First-principles data

We ran MACE-MPA-0 (machine-learned potential) on Na4MgAu (I422) (+1.5% biaxial strain in the (110) plane) and found that its energy relative to the unstrained cell is 1.492 meV/atom and its mean in-plane stress, positive in tension is 0.533 GPa.

We ran DFT (PBEsol) on NiPt₂CoSi₄ (Pm) and found that its density of states within about 0.2 eV of the Fermi level is 0.253 states/eV per atom.

In the lab, BiBaO3 (orthorhombic) shows a density of 7.88 g/cm³. We ran DFT (PBEsol) on simple cubic BiBaO₃ (optimized from Pm-3m input geometry) and found that its density is 7.878 g/cm³, its mean distance to the nearest neighbour is 2.363 Å, its lattice constant a is 4.364 Å and its shortest distance from Bi to another atom is 2.182 Å.

Experiment gives RuZr (Pm-3m) a volume of 17.16 Å³/atom (diffraction). When B2 RuZr (Pm3̄m) is calculated with PET-OMAD-S (machine-learned potential), the volume is 16.8 Å³/atom.

We ran SCAN on a sheet of Ta4SeO (remark: doubtful) and found that its work function is 3.77 eV.

When Cd₂Co₂N (Cmmm) is calculated with PET-OMat-S (machine-learned potential) (remark: not the ground state), the bulk modulus is 97 GPa.

When Zn₂CaP₂ (P3̄m1) (biaxially strained by +2% in the (0001) plane, cell otherwise fixed) is calculated with DFT-LDA, the hole mass (harmonic mean over directions) is 0.233 m_e, the energy relative to the unstrained cell is 9.113 meV/atom and the mean in-plane stress, positive in tension is 3.858 GPa.

We ran DFT (PBE) on SnGe3 (R3m) (-1% uniaxial strain along [0001]) and found that its computed band gap is 0.00 eV.

Experimentally, ZrCl4 (P2/c) has a volume of 27.82 Å³/atom (diffraction). We ran PBE+D3(BJ) on ZrCl₄ (P2/c) and found that its volume is 27.2 Å³/atom.

When AgLiF₂ (I4̄2d) is calculated with DFT (PBEsol), the formation energy is -1.87 eV/atom.

We ran PET-MAD-S 1.6 (machine-learned potential) on AlGaNAs (P3m1) ((0001) in-plane biaxial strain of -2.4%) and found that its energy relative to the unstrained cell is 11.02 meV/atom and its mean in-plane stress, positive in tension is -4.612 GPa.

We ran DFT (PBE) on a sheet of MoReS3Se (remark: doubtful) and found that its work function is 4.17 eV.